Relaxed structures from a DFT study of Ni on Y's site in YF3 (Pnma)

They can include metastable forms and reference structures, such as a clean host or a free molecule. Learned potentials proposed many of the starting structures, and made any amorphous part.

A periodic cell (F72NiY23, charge +1, net moment 2 μB), relaxed in HSE06 with forces of up to 0.13 eV/Å left:
96
Lattice="6.3732 -6.8609 4.3766 -6.3732 -6.8609 -4.3766 6.3732 0 -8.7532" pbc="T T T"
F 1.991 -6.646 -11.743
Y 2.343 -8.678 -10.642
F 1.073 -7.327 -9.319
F 2.91 -5.182 -9.298
Y 5.548 -8.467 -9.056
Y 5.472 -1.722 -8.956
Y 0.803 -5.169 -8.465
F 3.375 -8.603 -8.376
F 5.293 -6.387 -8.262
F 5.267 -3.88 -8.251
F 5.743 -10.859 -8.216
F -1.053 -6.484 -8.135
F 8.252 -10.9 -7.28
F 2.164 -10.763 -7.07
F 2.166 -6.44 -7.119
F 8.525 -6.399 -7.099
F 2.137 -3.885 -7.115
F 8.559 -3.902 -7.06
F 0.16 -8.58 -6.965
F 6.536 -8.516 -7.032
Y 4.112 -12.082 -6.863
F 6.506 -1.82 -6.918
Y 4.029 -5.147 -6.787
Y 2.364 -8.596 -6.333
Y 8.687 -8.531 -6.309
Y 2.325 -1.74 -6.307
F 6.24 -5.135 -6.19
F 4.304 -9.861 -6.132
F -0.188 -5.129 -6.146
F -2.193 -7.268 -5.958
F 4.253 -7.298 -6.048
F 4.216 -3.013 -6.024
F 4.193 -0.483 -5.979
F 6.072 -12.092 -5.948
F 7.406 -9.872 -4.989
F 1.052 -9.838 -4.937
F 1.037 -7.279 -4.912
F 7.415 -7.289 -4.924
F 1.009 -2.989 -4.872
F 7.447 -3.032 -4.864
F 3.101 -12.023 -4.771
F 3.014 -5.122 -4.765
F 9.469 -5.126 -4.75
Y 5.546 -8.593 -4.669
F -5.136 -7.192 -4.67
Y -0.826 -8.574 -4.644
Y 5.539 -1.729 -4.647
Y 0.916 -12.009 -4.202
Y 7.229 -5.163 -4.088
Y 0.811 -5.135 -4.115
F 3.347 -8.576 -4.047
F 9.66 -8.61 -3.992
F -2.976 -8.679 -3.931
F -1.114 -6.387 -3.857
F 3.347 -1.767 -3.933
F 5.304 -10.7 -3.805
F 11.607 -6.56 -3.821
F 5.318 -6.433 -3.843
F -1.113 -3.851 -3.832
F 5.334 -3.881 -3.849
F -0.939 -10.755 -3.727
F 2.124 -13.319 -2.753
F 2.143 -10.686 -2.801
F 2.158 -6.399 -2.754
F 8.517 -6.448 -2.72
F 2.117 -3.865 -2.685
F 6.519 -8.592 -2.603
F 0.13 -8.488 -2.591
Y 3.998 -12.001 -2.512
Y -2.379 -5.148 -2.459
Y 4.031 -5.129 -2.466
F 0.152 -1.638 -2.42
Y 2.382 -8.506 -2.025
Y 2.386 -1.741 -1.915
F 6.224 -5.152 -1.801
F -0.2 -5.119 -1.806
F -2.235 -7.276 -1.686
F -2.288 -3.041 -1.685
F -2.063 -9.899 -1.567
F 4.196 -9.836 -1.631
F 4.25 -7.266 -1.611
F 4.272 -3.009 -1.637
F 0.122 -11.983 -1.505
F 1.123 -9.66 -0.608
F 1.06 -7.202 -0.577
F 2.7 -11.911 -0.51
F 7.403 -7.322 -0.548
F 1.055 -2.951 -0.468
F 3.071 -5.122 -0.382
Y 5.51 -8.562 -0.218
Ni 0.996 -11.459 -0.022
Y 0.845 -5.109 0.271
F 3.342 -8.566 0.442
F 5.424 -6.399 0.654
Y 4.055 -5.163 1.955
F 4.214 -7.311 2.723

A periodic cell (F72NiY23, charge +1, net moment 4 μB), relaxed in HSE06:
96
Lattice="6.3732 -6.8609 4.3766 -6.3732 -6.8609 -4.3766 6.3732 0 -8.7532" pbc="T T T"
F 1.937 -6.315 -11.575
Y 2.354 -8.576 -10.635
F 1.043 -7.247 -9.303
Y 5.574 -8.416 -9.059
F 3.011 -5.126 -9.107
Y 5.527 -1.762 -8.992
F 3.341 -8.551 -8.355
Y 0.844 -5.13 -8.365
F 5.54 -13.306 -8.191
F -1.08 -6.414 -8.243
F 5.336 -6.359 -8.239
F 5.349 -3.861 -8.198
F 6.257 -11.091 -7.708
F 2.097 -10.754 -7.083
F 8.671 -10.613 -7.103
F 2.14 -6.422 -7.068
F 8.548 -6.374 -7.061
F 2.138 -3.866 -7.06
F 8.591 -3.852 -7.051
F 0.142 -8.542 -6.999
F 6.505 -8.515 -6.981
Y 3.947 -12.066 -6.866
F 6.55 -1.749 -6.941
Y 4.04 -5.142 -6.8
Y 2.338 -8.576 -6.305
Y 8.728 -8.579 -6.319
Y 2.32 -1.74 -6.303
F 4.285 -9.91 -6.202
F -0.189 -5.139 -6.194
F 6.247 -5.133 -6.17
F 4.239 -7.306 -6.057
F 4.229 -0.431 -6.081
F 6.075 -12.001 -6.048
F -2.216 -7.277 -6.039
F 4.243 -2.992 -6.04
F 0.991 -9.835 -4.955
F 7.402 -9.888 -4.925
F 0.991 -7.275 -4.925
F 7.427 -7.3 -4.912
F 1.01 -3.014 -4.903
F 7.441 -2.999 -4.889
F 3.038 -12.006 -4.824
F 3.017 -5.143 -4.771
Y 5.536 -8.594 -4.69
F 9.551 -5.131 -4.655
Y 5.549 -1.712 -4.666
Y -0.879 -8.544 -4.641
Y 0.836 -11.999 -4.206
F 3.318 -8.628 -4.066
Y 0.777 -5.155 -4.089
Y 7.178 -5.158 -4.123
F 9.714 -8.575 -3.954
F 3.333 -1.723 -4.038
F 5.277 -10.723 -3.856
F -3.01 -8.572 -3.893
F -1.167 -6.369 -3.883
F 5.316 -6.436 -3.873
F -1.133 -3.864 -3.868
F 5.319 -3.864 -3.853
F -0.997 -10.722 -3.728
F 2.101 -13.303 -2.819
F 2.085 -10.72 -2.805
F 2.133 -6.445 -2.763
F 8.466 -6.44 -2.725
F 2.127 -3.887 -2.739
F 6.503 -8.617 -2.614
F 0.092 -8.438 -2.606
F 0.152 -1.743 -2.61
Y 3.962 -12.002 -2.513
Y 4.001 -5.169 -2.483
Y -2.41 -5.08 -2.411
Y 2.343 -1.76 -2.032
Y 2.31 -8.582 -1.945
F 6.19 -5.154 -1.821
F -0.164 -5.124 -1.813
F 4.228 -7.311 -1.678
F -2.235 -7.234 -1.658
F 4.152 -9.899 -1.64
F -2.077 -2.967 -1.613
F 4.221 -2.995 -1.643
F -0.099 -12.033 -1.527
F -2.049 -9.897 -1.464
F 0.949 -9.699 -0.59
F 7.386 -7.311 -0.582
F 1.103 -0.501 -0.597
F 2.617 -12.033 -0.516
F 1.086 -7.189 -0.547
F 1.083 -2.982 -0.531
F 3.065 -5.129 -0.407
Y 5.502 -8.58 -0.278
Ni 0.898 -12.465 0.028
Y 0.888 -5.1 0.269
F 3.354 -8.497 0.401
F 5.373 -6.399 0.602
Y 4.07 -5.151 1.974
F 4.259 -7.276 2.789

A periodic cell (F72NiY23, charge +3), relaxed in DD-RSH-CAM with forces of up to 0.11 eV/Å left:
96
Lattice="6.3732 -6.8609 4.3766 -6.3732 -6.8609 -4.3766 6.3732 0 -8.7532" pbc="T T T"
F 1.863 -6.299 -11.72
Y 2.299 -8.657 -10.681
F 1.005 -7.281 -9.419
F 2.876 -5.143 -9.341
Y 5.525 -1.871 -9.062
Y 5.402 -8.531 -8.964
Y 0.79 -5.116 -8.477
F 3.25 -8.545 -8.407
F 5.29 -6.366 -8.387
F 5.288 -3.958 -8.403
F 5.209 -10.588 -8.265
F 5.862 -13.18 -8.181
F -1.077 -6.432 -8.206
F 7.345 -10.837 -7.898
F 2.17 -3.846 -7.154
F 2.129 -10.691 -7.116
F 2.146 -6.383 -7.14
F 8.61 -6.36 -7.072
F 8.551 -3.89 -7.113
F 6.561 -1.778 -7.114
F 0.149 -8.544 -7.04
F 6.61 -8.513 -7.022
Y 4.059 -11.901 -6.852
Y 4.035 -5.13 -6.792
Y 2.298 -8.532 -6.348
F 6.247 -5.144 -6.277
Y 2.326 -1.681 -6.348
Y 8.759 -8.346 -6.157
F -0.219 -5.144 -6.178
F 4.278 -0.408 -6.173
F 4.256 -7.278 -6.122
F 4.264 -2.967 -6.125
F 6.033 -11.905 -5.955
F 4.193 -9.783 -6.043
F -2.218 -7.281 -5.995
F 1.009 -9.807 -4.951
F 7.449 -9.808 -5.027
F -5.216 -7.322 -5.017
F 7.368 -3.004 -4.967
F 0.99 -7.302 -4.912
F 7.392 -7.207 -4.898
F 0.986 -2.979 -4.936
F 3.096 -11.947 -4.781
F 9.443 -5.157 -4.768
F 3.018 -5.149 -4.834
Y 5.537 -8.552 -4.684
Y 5.527 -1.678 -4.702
Y -0.883 -8.575 -4.598
Y 0.91 -11.997 -4.286
Y 0.862 -5.137 -4.221
Y 7.199 -5.099 -4.095
F 3.335 -1.703 -4.106
F 3.356 -8.509 -4.032
F 9.73 -8.528 -4.028
F -3.029 -8.553 -3.912
F 5.305 -6.394 -3.872
F 5.294 -3.85 -3.877
F 5.315 -10.647 -3.78
F -0.922 -10.755 -3.718
F -1.032 -6.434 -3.747
F -1.056 -3.932 -3.746
F 2.139 -13.308 -2.853
F 2.092 -10.683 -2.756
F 2.167 -6.409 -2.78
F 2.193 -3.871 -2.822
F 6.55 -8.563 -2.669
F 8.514 -6.358 -2.703
Y 3.997 -11.997 -2.574
Y 4.038 -5.147 -2.481
F 0.124 -1.754 -2.526
F 0.144 -8.678 -2.423
Y 2.373 -8.5 -2.1
Y -1.998 -5.206 -2.142
Y 2.406 -1.789 -2.117
F 0.083 -5.189 -1.765
F 6.207 -5.121 -1.843
F -2.162 -9.838 -1.668
F -2.28 -7.31 -1.678
F -2.305 -3.023 -1.681
F 4.229 -7.304 -1.611
F 4.234 -2.991 -1.623
F 4.103 -9.88 -1.541
F 0.205 -12.035 -1.364
F 2.547 -12.112 -0.555
F 7.362 -7.319 -0.587
F 1.088 -2.989 -0.575
F 1.094 -7.495 -0.491
F 3.071 -5.155 -0.4
Y 5.493 -8.578 -0.218
Ni 1.023 -12.657 -0.002
Y 0.928 -5.178 0.303
F 3.393 -8.533 0.579
F 5.448 -6.368 0.687
F 2.18 -10.6 1.374
Y 4.065 -5.09 1.944
F 4.353 -7.208 2.869

A periodic cell (F72NiY23, charge +1), relaxed in DD-RSH-CAM with forces of up to 0.28 eV/Å left:
96
Lattice="6.3732 -6.8609 4.3766 -6.3732 -6.8609 -4.3766 6.3732 0 -8.7532" pbc="T T T"
F 2.391 -6.543 -11.453
Y 2.358 -8.557 -10.706
F 0.998 -7.277 -9.323
F 2.986 -5.16 -9.126
Y 5.622 -1.877 -9.091
Y 5.537 -8.462 -8.982
Y 0.786 -5.14 -8.432
F 3.365 -8.545 -8.337
F 5.34 -3.923 -8.259
F 5.595 -10.648 -8.168
F -1.115 -6.466 -8.159
F 5.364 -6.396 -8.195
F 6.385 -12.819 -8.056
F 7.982 -10.953 -7.297
F 2.143 -10.717 -7.105
F 2.128 -6.412 -7.09
F 2.131 -3.854 -7.101
F 8.568 -3.902 -7.067
F 0.132 -8.55 -7.004
F 6.592 -8.485 -6.961
F 8.605 -6.394 -7.042
F 6.534 -1.767 -7.026
Y 4.04 -11.965 -6.799
Y 4.019 -5.132 -6.811
Y 2.32 -8.543 -6.338
Y 2.327 -1.715 -6.335
Y 8.749 -8.47 -6.196
F -0.23 -5.167 -6.17
F 6.236 -5.134 -6.162
F 4.295 -0.413 -6.192
F 4.23 -9.812 -6.084
F 4.226 -2.984 -6.067
F -2.283 -7.254 -5.975
F 4.228 -7.28 -6.042
F 5.915 -11.92 -5.805
F 1.011 -9.831 -4.984
F 7.425 -9.831 -4.944
F 1.006 -7.295 -4.916
F 7.43 -7.244 -4.878
F 0.954 -3.018 -4.944
F 7.426 -2.98 -4.924
F 3.068 -11.997 -4.812
F 3.004 -5.148 -4.799
Y -0.876 -8.574 -4.661
Y 5.542 -8.565 -4.67
F 9.589 -5.154 -4.663
Y 5.537 -1.697 -4.704
Y 0.87 -12.016 -4.273
Y 0.778 -5.151 -4.135
Y 7.211 -5.112 -4.105
F 3.316 -1.678 -4.102
F 3.344 -8.557 -4.034
F 9.74 -8.563 -3.995
F -2.935 -8.698 -3.897
F -1.176 -3.961 -3.854
F 5.325 -3.857 -3.871
F -0.956 -10.758 -3.769
F -1.105 -6.442 -3.846
F 5.323 -6.412 -3.846
F 5.278 -10.654 -3.732
F 2.099 -13.293 -2.869
F 2.105 -10.714 -2.854
F 2.142 -6.409 -2.766
F 2.15 -3.879 -2.81
F 8.506 -6.386 -2.688
F 0.16 -8.566 -2.599
F 6.52 -8.581 -2.637
F 0.06 -1.905 -2.64
Y 3.952 -12.02 -2.543
Y 4.008 -5.135 -2.496
Y -2.338 -5.25 -2.338
Y 2.332 -8.537 -2.076
Y 2.31 -1.747 -2.034
F -0.15 -5.198 -1.798
F 6.19 -5.133 -1.841
F -2.328 -3.082 -1.662
F 4.211 -2.983 -1.682
F 4.069 -9.902 -1.574
F -2.037 -7.324 -1.584
F 4.196 -7.321 -1.627
F -2.107 -9.865 -1.55
F -0.107 -11.801 -1.45
F 1.033 -0.755 -0.684
F 1.119 -9.826 -0.587
F 7.34 -7.34 -0.596
F 1.089 -3.17 -0.598
F 2.205 -12.043 -0.529
F 1.091 -7.315 -0.544
F 3.079 -5.166 -0.405
Y 5.462 -8.62 -0.253
Ni 0.715 -11.423 0.047
Y 0.899 -5.176 0.28
F 3.374 -8.573 0.565
F 5.427 -6.395 0.679
Y 4.07 -5.109 1.957
F 4.344 -7.249 2.89

A periodic cell (F72NiY23, charge -1, net moment 2 μB), relaxed in DD-RSH-CAM with forces of up to 0.12 eV/Å left:
96
Lattice="6.3732 -6.8609 4.3766 -6.3732 -6.8609 -4.3766 6.3732 0 -8.7532" pbc="T T T"
F 2.224 -6.501 -11.448
Y 2.346 -8.558 -10.692
F 1.036 -7.32 -9.26
F 3.005 -5.153 -9.151
Y 5.537 -8.576 -8.998
Y 5.535 -1.674 -8.983
Y 0.823 -5.158 -8.458
F 3.375 -8.582 -8.312
F 5.517 -10.791 -8.217
F 5.351 -6.418 -8.184
F 5.334 -3.875 -8.192
F -1.045 -6.458 -8.123
F 8.453 -10.751 -7.193
F 2.175 -10.733 -7.109
F 2.161 -6.434 -7.095
F 8.539 -6.416 -7.123
F 2.147 -3.874 -7.1
F 8.555 -3.879 -7.115
F 0.163 -8.588 -6.956
F 6.537 -8.551 -6.975
Y 4.111 -12.03 -6.858
F 6.519 -1.752 -6.923
Y 4.03 -5.142 -6.823
Y 2.357 -8.587 -6.3
Y 8.715 -8.601 -6.321
Y 2.342 -1.718 -6.302
F -0.176 -5.145 -6.127
F 6.217 -5.14 -6.139
F 4.259 -9.832 -6.042
F -2.182 -7.299 -5.989
F 4.232 -7.289 -6.006
F 4.215 -3.003 -6.003
F 4.197 -0.468 -5.963
F 6.056 -12.044 -5.916
F 1.039 -9.85 -4.932
F 7.403 -9.859 -4.934
F 1.03 -7.293 -4.92
F 7.417 -7.303 -4.933
F -3.459 -5.12 -4.853
F 1.012 -2.997 -4.928
F 7.428 -2.998 -4.906
F 3.038 -11.997 -4.787
F 3.019 -5.138 -4.779
F 9.408 -5.134 -4.794
Y -0.845 -8.577 -4.651
Y 5.545 -8.581 -4.645
Y 5.533 -1.72 -4.63
Y 0.861 -12.002 -4.116
Y 0.808 -5.135 -4.087
Y 7.24 -5.142 -4.106
F -2.995 -8.618 -3.953
F 3.35 -8.569 -3.999
F 9.694 -8.6 -3.957
F -1.085 -3.877 -3.852
F 3.345 -1.74 -3.946
F -1.026 -10.733 -3.819
F 5.331 -10.702 -3.768
F 11.575 -6.521 -3.804
F -1.071 -6.421 -3.842
F 5.352 -6.417 -3.825
F 5.35 -3.87 -3.825
F 2.158 -13.291 -2.776
F 2.16 -10.703 -2.769
F 2.159 -6.412 -2.754
F 8.536 -6.428 -2.744
F 2.142 -3.872 -2.737
F 0.174 -8.553 -2.64
F 6.54 -8.569 -2.611
F 0.15 -1.752 -2.636
Y -2.436 -5.166 -2.478
Y 4.03 -5.126 -2.461
Y 4.008 -12.003 -2.446
Y 2.355 -8.534 -1.973
Y 2.316 -1.709 -1.906
F -0.079 -11.972 -1.772
F -0.173 -5.147 -1.809
F 6.215 -5.139 -1.775
F -2.129 -9.862 -1.603
F 4.202 -9.825 -1.64
F -2.109 -7.32 -1.612
F 4.23 -7.281 -1.648
F -2.205 -3.014 -1.648
F 4.224 -2.994 -1.644
F 1.082 -9.735 -0.612
F 1.03 -7.265 -0.574
F 7.398 -7.302 -0.562
F 1.021 -0.545 -0.576
F 1.029 -3.028 -0.546
F 3.024 -5.148 -0.444
Y 5.521 -8.578 -0.26
Ni 0.969 -11.61 -0.04
Y 0.849 -5.134 0.25
F 3.352 -8.556 0.408
F 5.353 -6.415 0.566
Y 4.069 -5.146 1.967
F 4.214 -7.319 2.717

A periodic cell (F72NiY23, charge -2, net moment 1 μB), relaxed in DD-RSH-CAM with forces of up to 0.12 eV/Å left:
96
Lattice="6.3732 -6.8609 4.3766 -6.3732 -6.8609 -4.3766 6.3732 0 -8.7532" pbc="T T T"
F 2.277 -6.506 -11.382
Y 2.367 -8.547 -10.671
F 1.016 -7.308 -9.26
F 3.058 -5.148 -9.098
Y 5.546 -8.654 -8.985
Y 5.546 -1.642 -8.985
Y 0.835 -5.148 -8.493
F 3.308 -8.549 -8.36
F 5.107 -10.627 -8.192
F 5.354 -6.426 -8.169
F 5.354 -3.87 -8.17
F -1.039 -6.448 -8.119
F 8.497 -6.432 -7.156
F 8.497 -3.863 -7.156
F 2.166 -10.727 -7.145
F 2.143 -6.425 -7.099
F 2.143 -3.871 -7.099
F 8.65 -10.651 -7.006
F 0.155 -8.599 -6.966
Y 4.099 -12.008 -6.857
F 6.525 -8.576 -6.935
F 6.525 -1.72 -6.935
Y 4.024 -5.148 -6.849
Y 2.348 -8.587 -6.318
Y 8.74 -8.61 -6.295
Y 2.348 -1.708 -6.318
F -0.144 -5.148 -6.123
F 6.191 -5.148 -6.127
F 4.191 -9.819 -5.955
F -2.147 -7.317 -5.994
F 4.21 -7.293 -6.011
F 4.21 -3.002 -6.011
F 4.191 -0.476 -5.955
F 6.028 -12.009 -5.909
F 1.049 -9.866 -4.942
F 7.389 -9.849 -4.884
F 1.057 -7.312 -4.941
F 7.4 -7.304 -4.923
F 9.31 -5.148 -4.896
F 1.057 -2.984 -4.941
F 7.4 -2.992 -4.923
F 2.994 -12.009 -4.821
F 3.035 -5.148 -4.776
F -3.087 -5.148 -4.709
Y -0.836 -8.583 -4.647
Y 5.528 -8.582 -4.641
Y 5.528 -1.712 -4.641
Y 0.841 -12.009 -4.107
Y 0.842 -5.148 -4.097
Y 7.227 -5.148 -4.12
F -3.011 -8.606 -3.982
F 9.681 -8.608 -3.983
F -1.072 -10.723 -3.925
F 3.353 -8.555 -3.938
F 3.353 -1.74 -3.938
F 11.48 -6.53 -3.816
F -0.981 -6.447 -3.816
F 5.336 -6.424 -3.832
F 5.337 -3.871 -3.832
F -0.98 -3.848 -3.816
F 5.335 -10.708 -3.743
F 8.54 -6.429 -2.768
F 2.186 -13.285 -2.749
F 2.186 -10.733 -2.749
F 0.205 -8.611 -2.668
F 2.153 -6.418 -2.74
F 2.153 -3.878 -2.74
F 0.205 -1.685 -2.668
F 6.529 -8.558 -2.589
Y -2.396 -5.148 -2.489
Y 4.036 -5.148 -2.46
Y 4.039 -12.009 -2.408
F -0.215 -12.008 -2.012
Y 2.335 -8.588 -1.905
Y 2.336 -1.708 -1.905
F -0.147 -5.148 -1.793
F 6.229 -5.148 -1.804
F -2.158 -9.864 -1.695
F 4.22 -7.299 -1.67
F 4.22 -2.997 -1.67
F 4.227 -9.839 -1.617
F -2.045 -7.351 -1.61
F -2.044 -2.945 -1.61
F 1.04 -9.819 -0.583
F 1.017 -7.297 -0.574
F 7.422 -7.29 -0.566
F 1.017 -2.998 -0.574
F 1.04 -0.476 -0.583
Ni 1.154 -12.008 -0.458
F 3.007 -5.148 -0.445
Y 5.537 -8.573 -0.271
Y 0.821 -5.148 0.239
F 3.363 -8.55 0.395
F 5.301 -6.433 0.451
Y 4.006 -5.148 1.882
F 4.215 -7.293 2.681

A periodic cell (F72NiY23, charge +1, net moment 2 μB), relaxed in DD-RSH-CAM:
96
Lattice="6.3732 -6.8609 4.3766 -6.3732 -6.8609 -4.3766 6.3732 0 -8.7532" pbc="T T T"
F 2.233 -6.5 -11.504
Y 2.326 -8.556 -10.71
F 1.011 -7.313 -9.303
F 2.971 -5.163 -9.177
Y 5.593 -1.95 -9.142
Y 5.539 -8.498 -9.007
Y 0.791 -5.155 -8.47
F 3.378 -8.573 -8.322
F 5.341 -6.422 -8.202
F 5.335 -3.945 -8.237
F 5.769 -10.883 -8.133
F -1.091 -6.451 -8.149
F 8.297 -10.827 -7.298
F 2.129 -10.698 -7.094
F 2.137 -6.412 -7.111
F 2.139 -3.863 -7.126
F 8.569 -3.897 -7.056
F 0.137 -8.552 -6.98
F 6.573 -8.511 -6.988
F 8.593 -6.407 -7.04
F 6.491 -1.733 -7.027
Y 4.016 -5.14 -6.801
Y 3.997 -11.923 -6.744
Y 2.32 -8.53 -6.325
Y 2.336 -1.724 -6.33
Y 8.728 -8.525 -6.25
F 6.236 -5.152 -6.162
F -0.209 -5.135 -6.162
F 4.259 -9.81 -6.096
F 4.231 -0.414 -6.084
F -2.232 -7.27 -5.972
F 4.227 -7.276 -6.026
F 4.219 -2.989 -6.04
F 5.999 -12.098 -5.947
F 7.399 -9.862 -4.979
F 1.02 -9.823 -4.956
F 1.016 -7.271 -4.918
F 7.438 -7.276 -4.893
F 0.986 -3.001 -4.942
F 7.412 -2.989 -4.935
F 3.057 -11.969 -4.775
F 3.005 -5.136 -4.797
Y 5.547 -8.557 -4.655
F 9.579 -5.142 -4.661
Y 5.517 -1.704 -4.657
Y -0.854 -8.561 -4.645
Y 0.875 -12.008 -4.21
Y 0.796 -5.123 -4.119
Y 7.221 -5.121 -4.116
F 3.35 -8.556 -4.039
F 9.739 -8.601 -3.995
F 3.334 -1.703 -4.016
F -2.968 -8.659 -3.916
F -1.102 -6.417 -3.85
F -1.143 -3.92 -3.867
F 5.294 -10.692 -3.809
F 5.345 -6.405 -3.833
F 5.34 -3.861 -3.842
F -0.936 -10.756 -3.701
F 11.749 -6.584 -3.729
F 2.126 -13.292 -2.821
F 2.116 -10.696 -2.811
F 2.154 -6.383 -2.755
F 2.159 -3.859 -2.771
F 8.513 -6.377 -2.698
F 6.535 -8.583 -2.637
F 0.152 -8.505 -2.621
F 0.093 -1.881 -2.611
Y 3.983 -11.996 -2.482
Y 4.02 -5.118 -2.47
Y -2.399 -5.23 -2.421
Y 2.343 -8.504 -2.058
Y 2.33 -1.719 -1.961
F -0.192 -5.157 -1.793
F 6.196 -5.128 -1.794
F -2.286 -3.075 -1.68
F 4.142 -9.833 -1.63
F -2.119 -7.328 -1.616
F 4.22 -7.281 -1.623
F 4.229 -2.991 -1.634
F -2.085 -9.894 -1.53
F 0.101 -12.009 -1.37
F 1.098 -9.678 -0.624
F 7.367 -7.322 -0.585
F 1.073 -7.248 -0.559
F 1.099 -3.153 -0.565
F 0.99 -0.694 -0.599
F 2.645 -11.942 -0.54
F 3.095 -5.159 -0.365
Y 5.495 -8.599 -0.259
Ni 1.029 -11.43 0.023
Y 0.885 -5.187 0.289
F 3.388 -8.543 0.52
F 5.434 -6.399 0.696
Y 4.06 -5.119 1.958
F 4.322 -7.261 2.867

A periodic cell (F72NiY23, charge +1, net moment 4 μB), relaxed in DD-RSH-CAM with forces of up to 0.11 eV/Å left:
96
Lattice="6.3732 -6.8609 4.3766 -6.3732 -6.8609 -4.3766 6.3732 0 -8.7532" pbc="T T T"
F 2.217 -6.484 -11.517
Y 2.324 -8.553 -10.719
F 1.013 -7.309 -9.31
F 2.978 -5.16 -9.172
Y 5.602 -1.949 -9.141
Y 5.517 -8.502 -8.987
Y 0.795 -5.154 -8.474
F 3.368 -8.571 -8.318
F -1.088 -6.449 -8.157
F 5.341 -6.424 -8.202
F 5.346 -3.944 -8.234
F 5.713 -10.856 -8.137
F 8.349 -10.807 -7.273
F 2.122 -10.692 -7.094
F 2.134 -6.41 -7.11
F 2.139 -3.861 -7.124
F 8.575 -3.902 -7.058
F 0.137 -8.551 -6.98
F 6.574 -8.519 -6.982
F 8.603 -6.413 -7.037
F 6.494 -1.73 -7.03
Y 3.995 -11.913 -6.75
Y 4.017 -5.14 -6.806
Y 2.315 -8.525 -6.32
Y 2.334 -1.717 -6.331
Y 8.737 -8.538 -6.243
F 6.239 -5.155 -6.163
F -0.205 -5.136 -6.168
F 4.247 -9.804 -6.086
F 4.237 -0.41 -6.095
F 6.004 -12.086 -5.956
F -2.226 -7.278 -5.982
F 4.227 -7.275 -6.028
F 4.222 -2.986 -6.044
F 7.396 -9.862 -4.97
F 1.021 -9.824 -4.949
F 1.015 -7.274 -4.913
F 7.438 -7.276 -4.893
F 0.987 -2.998 -4.944
F 7.411 -2.987 -4.94
F 3.051 -11.963 -4.772
F 3.005 -5.136 -4.799
Y 5.547 -8.552 -4.656
F 9.581 -5.144 -4.65
Y 5.521 -1.7 -4.66
Y -0.857 -8.563 -4.643
Y 0.87 -12.013 -4.21
Y 0.796 -5.122 -4.123
Y 7.218 -5.122 -4.114
F 3.343 -8.554 -4.037
F 9.732 -8.603 -4.002
F 3.332 -1.698 -4.026
F -2.968 -8.653 -3.916
F -1.136 -3.917 -3.868
F 5.294 -10.689 -3.809
F -1.097 -6.421 -3.847
F 5.341 -6.402 -3.834
F 5.338 -3.859 -3.846
F -0.943 -10.757 -3.71
F 11.772 -6.576 -3.722
F 2.123 -13.287 -2.812
F 2.097 -10.703 -2.786
F 2.148 -6.381 -2.756
F 2.16 -3.857 -2.776
F 8.508 -6.373 -2.695
F 6.531 -8.58 -2.636
F 0.154 -8.525 -2.61
F 0.1 -1.874 -2.61
Y 3.989 -11.999 -2.484
Y 4.02 -5.118 -2.469
Y -2.395 -5.227 -2.422
Y 2.34 -8.497 -2.067
Y 2.333 -1.719 -1.968
F -0.187 -5.161 -1.791
F 6.195 -5.126 -1.795
F -2.257 -3.076 -1.671
F 4.131 -9.828 -1.632
F -2.129 -7.326 -1.612
F 4.211 -7.283 -1.628
F 4.227 -2.991 -1.635
F -2.094 -9.884 -1.534
F 0.011 -12.034 -1.4
F 1.098 -9.719 -0.605
F 1.068 -7.276 -0.553
F 7.369 -7.321 -0.581
F 1.107 -3.149 -0.565
F 0.997 -0.679 -0.6
F 2.712 -11.959 -0.537
F 3.088 -5.163 -0.374
Y 5.493 -8.596 -0.263
Ni 1.037 -11.437 -0.002
Y 0.892 -5.197 0.291
F 3.397 -8.55 0.53
F 5.422 -6.405 0.677
Y 4.077 -5.128 1.977
F 4.33 -7.269 2.872
